Computed values

GFN1-xTB (tight binding) predicts that trigonal In₂Ga₂AsP₃ (P3m1) has a volume of 24.2 Å³ per atom.
PET-OMAD-S (machine-learned potential) gives chalcopyrite BeSiN2 (I-42d) an elastic constant C44 of 222.6 GPa, a Poisson's ratio (Hill average) of 0.206, a longitudinal speed of sound in a polycrystal of 11.66 km/s, a transverse speed of sound in a polycrystal of 7.095 km/s and an elastic Debye temperature of 1151 K.
PBEsol predicts that Ba4AsBr5 (Immm) (remark: doubtful) has a hole mass (harmonic mean over directions) of 2.274 m_e.
When unstrained Ba3SrNb2O9 (P63/mmc) is measured, the volume is 16.33 Å³/atom (diffraction). PET-OMat-S+D3(BJ) (machine-learned potential) predicts that trigonal Ba₃SrNb₂O₉ (P-3m1) ((0001) plane strained biaxially by -1.2%) has a volume of 15.8 Å³ per atom.
r²SCAN gives tetragonal Y₄NbV₃Si₄ (I-42m) (remark: doubtful; without LO-TO splitting) a highest zone-center phonon of 355 cm⁻¹.
r²SCAN gives monoclinic Ga₂Al₃As₅ (Cm) (uniaxial [100] strain of -1.6%) (remark: without LO-TO splitting) a highest zone-center phonon of 377 cm⁻¹.
mBJ gives Mg2Cd2ZnTe5 (R3m) a calculated smallest direct gap of 2.099 eV.
HSE06 gives CsKPbF6 (P312) a calculated band gap of 5.84 eV.
PBEsol predicts that trigonal Cd₅ZnS₂Te₄ (P3m1) (remark: without LO-TO splitting) has a highest zone-center phonon of 302 cm⁻¹.
In experiments on unstrained BaRuO3 (R-3m), the volume is 13.78 Å³/atom (diffraction). PBEsol predicts that 9R-BaRuO₃ (uniaxial [0001] strain of +1.6%) has a volume of 13.5 Å³ per atom.
M06-SX gives RbAsS2 (Cc) (+2% biaxial strain in the (010) plane) a calculated smallest direct gap of 3.108 eV.
HSE06+BSE predicts that rhombohedral K₂PbSe₂O₈ (R-3m) has a binding energy of the lowest direct exciton of 1.820 eV, an energy of the lowest bright exciton of 3.919 eV and a refractive index at 589 nm with excitons of 1.907.
B3LYP gives hexagonal Ba₂SrCl₆ (P-62m) (+4.5% shear deformation between [1-100] and [0001]) a calculated smallest direct gap of 6.045 eV.
LDA gives orthorhombic TiCuGaAl (Pmmm) (fixed HfCuGaAl cell) a density of states within about 0.2 eV of the Fermi level of 0.466 states/eV per atom and a mean Fermi velocity of 4.508 10⁵ m/s.
PBEsol+SOC predicts that cubic KAg₃SnSe₄ (P-43m) has a volume of 30.7 Å³ per atom.
r²SCAN predicts that orthorhombic Mo₂IrNi (Pmmm) has a volume of 13.9 Å³ per atom.
r²SCAN predicts that orthorhombic Co₂PdNi₃As₃ (Amm2) has a calculated band gap of 0.00 eV.
Experimentally, WNi4 (I4/m) has a volume of 11.67 Å³/atom (diffraction). r²SCAN predicts that WNi4 (I4/m) has a volume of 11.4 Å³ per atom.
r²SCAN gives rhombohedral Lu₂OSeF₂ (R-3m) (under biaxial strain of +2% in the (11-20) plane, other dimensions fixed) a mean in-plane stress, positive in tension of 4.993 GPa.
r²SCAN+D3(BJ) gives Ba2Sr4ZrO8 (I4/mmm) a hole mass (harmonic mean over directions) of 0.857 m_e, a highest zone-centre vibration of the computed cell of 567.3 cm⁻¹ and an energy of mixing from Sr6ZrO8 and Ba6ZrO8 in the Fm-3m structure of 37.24 meV/atom.
HSE06 predicts that orthorhombic In₄P₂NSb (Pmm2) has a formation energy of -0.07 eV per atom.
r²SCAN+rVV10 predicts that orthorhombic Hf₆TeSe₃ (Amm2) has a density of states within about 0.2 eV of the Fermi level of 0.319 states/eV per atom.
r²SCAN predicts that rhombohedral Hf₂TiN₂ (R-3m) has a resistivity from phonons at 300 K (in the basal plane) of 71.60 μΩ cm, a resistivity from phonons at 300 K (along c) of 37.86 μΩ cm, an electron-phonon coupling constant λ of 0.331 and an electrons' mean free path at 300 K of 4.730 nm.
r²SCAN+SOC predicts that NbMoW (Imma) has a density of states within about 0.2 eV of the Fermi level of 1.003 states/eV per atom.
PBEsol predicts that Y2RhGe (Amm2) has a volume of 21.5 Å³ per atom.
AM05 gives TiAl (Pm-3m) (on the lattice of FeAl) a density of states within about 0.2 eV of the Fermi level of 0.737 states/eV per atom and a mean Fermi velocity of 3.648 10⁵ m/s.
PET-OMat-S (machine-learned potential) predicts that VFe4AlPb2 (R-3m) has a shear modulus (Hill average) of 40.17 GPa, a Young's modulus (Hill average) of 109.4 GPa, an elastic constant C11 of 188.2 GPa, an elastic constant C12 of 101.3 GPa, an elastic constant C13 of 101.7 GPa and an elastic constant C33 of 204.0 GPa.
HSE06 gives MoCo5 (P-62m) (remark: doubtful) a volume of 12.5 Å³ per atom.
r²SCAN gives rhombohedral Zr₂Mo₃Ir (R-3m) (+1.5% shear deformation between [11-20] and [1-100]) a lowest optical phonon at the zone centre (negative if imaginary) of 109.6 cm⁻¹.
vdW-DF2 gives hexagonal Ni₆SnSb (P-6m2) a formation energy of 0.01 eV per atom.
LAK predicts that trigonal RhPt₂ (P-3m1) has a formation energy of -0.02 eV per atom.
HSE06 predicts that orthorhombic Ba₂SrO₃ (Immm) (uniaxial [010] strain of -3%) has a calculated band gap of 3.25 eV.